DFT results

We ran DFT (r2SCAN) on Rb2Zr3OF12 (R-3m, no. 166) and found that its highest phonon frequency is 683 cm-1, its highest longitudinal phonon frequency at gamma is 679 cm-1, its mean phonon frequency is 279 cm-1, its Debye temperature of the mean phonon frequency is 535 K, its widest phonon gap is 48 cm-1 and its zero point energy is 51.9 meV/atom.
When electrons in the conduction band of foordite tin niobate is calculated with r2SCAN + spin-orbit coupling, the Seebeck coefficient at 900 K (doping 1e+18 per cm³) is -803 μV/K, the Seebeck coefficient at 900 K (doping 1e+19 per cm³) is -604 μV/K, the Seebeck coefficient at 900 K (doping 1e+20 per cm³) is -406 μV/K and the Seebeck coefficient at 900 K (doping 1e+21 per cm³) is -210 μV/K.
We ran DFT (r2SCAN) on ZrPtSi (Pnma) (remark: without LO-TO splitting) and found that its top optical phonon is 381 cm-1.
When electrons in the conduction band of CdInAsS (R3m, no. 160) is calculated with r2SCAN + spin-orbit coupling (remark: The undoped crystal's own electrons and holes change the coefficient by 10 μV/K or more up to 10¹⁸ per cm³ at 900 K, and the second set's often at heavier doping and lower temperature too. Those values hang on the gap, and on giving electrons and holes the same relaxation time. r2SCAN usually makes a gap too narrow. HSE06 gives these bands a gap of 0.80 eV), the Seebeck coefficient at 600 K (doping 1e+18 per cm³) is -253 μV/K and the Seebeck coefficient at 600 K (doping 1e+19 per cm³) is -104 μV/K.
We ran r2SCAN + spin-orbit coupling on chalcopyrite silver selenogallate (remark: The undoped crystal's own electrons and holes change the coefficient by 10 μV/K or more up to 10¹⁸ per cm³ at 900 K, and the second set's often at heavier doping and lower temperature too. Those values hang on the gap, and on giving electrons and holes the same relaxation time. r2SCAN usually makes a gap too narrow. HSE06 gives these bands a gap of 1.41 eV) and found that its undoped carriers of each sign (600 K) is 3.8e+15 per cm³ and its undoped carriers of each sign (900 K) is 1.4e+17 per cm³.
We ran DFT (r2SCAN) on VBO4 (I-4) and found that its largest Pockels coefficient is 3.96 pm/V, its largest n3r is 25.1 pm/V and its largest n3r over the permittivity along the field is 3.36 pm/V.
When MgGeSb2 (I-42d, no. 122) is calculated with r2SCAN+rVV10, the mean on site force constant (Mg) is 81 N/m, the mean on site force constant (Ge) is 150 N/m and the mean on site force constant (Sb) is 126 N/m.
When LaYZn2As2O2 (P4mm, no. 99) is calculated with DFT (r2SCAN), the isochoric specific heat at 298 K is 0.333 J/(g K).
We ran r2SCAN+U on BaFe2(PO4)2 (P1, no. 1) (at 600 K) and found that its frequency below which heat is carried (50%) is 67 cm-1 and its frequency below which heat is carried (90%) is 346 cm-1.
When BaZr(AsO4)2 (C2/m) is calculated with DFT (r2SCAN) (remark: has imaginary modes), the most imaginary phonon frequency is -43 cm-1, the highest phonon frequency is 973 cm-1 and the highest longitudinal phonon frequency at gamma is 958 cm-1.
We ran r2SCAN + spin-orbit coupling on electrons in Sr2ZrO4 (Pbam) and found that its Seebeck coefficient at 600 K (doping 1e+18 per cm³) is -562 μV/K, its Seebeck coefficient at 600 K (doping 1e+19 per cm³) is -366 μV/K, its Seebeck coefficient at 600 K (doping 1e+20 per cm³) is -181 μV/K and its Seebeck coefficient at 600 K (doping 1e+21 per cm³) is -63 μV/K.
We ran HSE06 + spin-orbit coupling on electrons in BaSi2O5 (Pnma) and found that its Seebeck coefficient at 900 K (doping 1e+18 per cm³) is -539 μV/K, its Seebeck coefficient at 900 K (doping 1e+19 per cm³) is -342 μV/K and its Seebeck coefficient at 900 K (doping 1e+20 per cm³) is -160 μV/K.
We ran DFT (r2SCAN) on Lu2Ti4O11 (C2/c, no. 15) and found that its highest polar longitudinal frequency is 820 cm-1.
When electrons in the conduction band of Mg3Se2S (Immm, no. 71) is calculated with r2SCAN + spin-orbit coupling, the highest power factor over relaxation time (300 K) is 7.4 ×10¹⁰ W/(m K² s), the highest power factor over relaxation time (600 K) is 20 ×10¹⁰ W/(m K² s) and the highest power factor over relaxation time (900 K) is 37 ×10¹⁰ W/(m K² s).
We ran DFT (r2SCAN) on Y2Ru2O7 (Fd-3m) and found that its rms displacement along one axis at 0 K (Y) is 0.037 Å, its rms displacement along one axis at 0 K (Ru) is 0.029 Å and its rms displacement along one axis at 0 K (O) is 0.053 Å.
When epsilon-Cu3Sn (Pmmn) is calculated with DFT (r2SCAN), the mean linear thermal expansion at 300 K is 19.2 ppm/K, the fully quasi harmonic thermal expansion at 300 K is 22.0 ppm/K, the mean Gruneisen parameter at 300 K is 2.42, the thermal pressure at 300 K is 6.9 MPa/K, the zero point swelling is 0.54 % of volume and the volume at 300 K is 14.29 Å³/atom. In experiments on Cu3Sn (Pmmn), the linear thermal expansion coefficient is 19 10⁻⁶/K (polycrystal, 293 K, push-rod dilatometry from -50 to 200 C) and the volume is 14.05 Å³/atom (diffraction).
When HfZr3O8 (I-42m, no. 121) is calculated with DFT (r2SCAN), the electronic permittivity is 4.99, the ionic permittivity is 58.6, the refractive index is 2.23, the birefringence is 0.126, the reflectance below the gap is 0.145 and the electronic polarisability is 18.4 Å³ per formula unit.
When CsCr5S8 (C2/m, no. 12) is calculated with DFT (r2SCAN), the rms displacement at 298 K (Cs, a) is 0.155 Å, the rms displacement at 298 K (Cs, b) is 0.096 Å, the rms displacement at 298 K (Cs, c) is 0.136 Å, the rms displacement at 298 K (Cr, a) is 0.077 Å, the rms displacement at 298 K (Cr, b) is 0.071 Å and the rms displacement at 298 K (Cr, c) is 0.079 Å.
When LBO (LBO) is calculated with DFT (r2SCAN) (remark: signs depend on the cell's orientation), the second-harmonic coefficient (d32) is -0.87 pm/V, the second-harmonic coefficient (d31) is 0.67 pm/V and the second-harmonic coefficient (d33) is 0.08 pm/V.
When TmBi2O4Cl (P4/mmm, no. 123) is calculated with DFT (r2SCAN), the vibrational free energy (50 K) is 48 meV/atom, the vibrational free energy (100 K) is 45 meV/atom, the vibrational free energy (200 K) is 30 meV/atom, the vibrational free energy (298 K) is 6 meV/atom, the vibrational free energy (600 K) is -106 meV/atom and the vibrational free energy (1000 K) is -313 meV/atom.
We ran DFT (r2SCAN) on Ta2Rh2GaSb (I-42d, no. 122) and found that its mean longitudinal polar phonon is 32 meV.
When WMoTe2Se2 (P-6m2, no. 187) (at 600 K) is calculated with r2SCAN+rVV10, the median speed (heat carriers along the worst direction) is 1.4 km/s and the median lifetime (heat carriers along the worst direction) is 51 ps.
We ran DFT (r2SCAN) on 8H-zinc monosulfide (P6_3mc, no. 186) and found that its mean linear thermal expansion (1000 K) is 8.2 ppm/K and its mean linear thermal expansion (1300 K) is 8.3 ppm/K.
When MgInAlS4 (I-4, no. 82) (at 600 K) is calculated with DFT (r2SCAN), the median free path (heat carriers) is 53 nm, the median speed (heat carriers) is 2.6 km/s and the median lifetime (heat carriers) is 17 ps.